When L12 FePt3 [Pm-3m] is calculated with PET-OMat-S (machine-learned potential) (remark: not the ground state), the volume is 14.9 Å^3/atom. When it is measured, the volume is 14.42 Å³/atom (diffraction).
When V6SbN2 [P312, trigonal] is calculated with DFT-LDA, the calculated band-gap energy is 0.00 eV.